Simulation summary

| crystal | symmetry | functional | volume [A^3/atom] | expt. |
|---|---|---|---|---|
| Zr2MoCN | C2 | r²SCAN+SOC | 13.6 | - |
| Au2Al | Fm-3m | vdW-DF3-opt2 | 18.5 | - |
| Li2GeSe3 | Cc | GGA-PBEsol | 23.3 | - |
| intermetallic Ti3Cu | Pm-3n | GGA-PBEsol | 14.9 | Ti3Cu (P4/mmm): volume 15.53 Å³/atom (diffraction) |